Simulation summary

Formula  Symmetry  System  Method  Remark  Volume per atom [Å³ per atom]  experimental value
BaSbAs  No. 38  4.5 GPa  rMS-RPBEl  -  29.7  -
Ti₂Co  No. 139  8 GPa  r²SCAN  -  13.7  Ti2Co (Fd-3m) at ambient pressure: volume = 12.70 Å³/atom (diffraction)
In₃Ga₂P₄Sb  No. 8  -  r²SCAN  -  25.1  -
body-centered cubic Na  -  -2.25% (111) biaxial strain  HISS  doubtful: the k-mesh, or the interpolation on it, may be too coarse  37.3  unstrained Na (Im-3m): volume = 39.49 Å³/atom (293 K, diffraction)
BeCdZn₂Te₄  No. 8  -  GGA-PBEsol  -  27.8  -
CTiV  No. 164  superlattice with 2/2 periodicity  PET-MAD-S 1.6 (machine-learned potential)  -  11.9  -
Cs₂H₂FCl₃  No. 42  -1.2% [100] uniaxial strain  AM05  -  28.9  -
BiNbO₄  No. 36  +2.25% [010] uniaxial strain  SevenNet-0 (machine-learned potential)  -  14.8  unstrained BiNbO4 (P-1): volume = 13.55 Å³/atom (diffraction)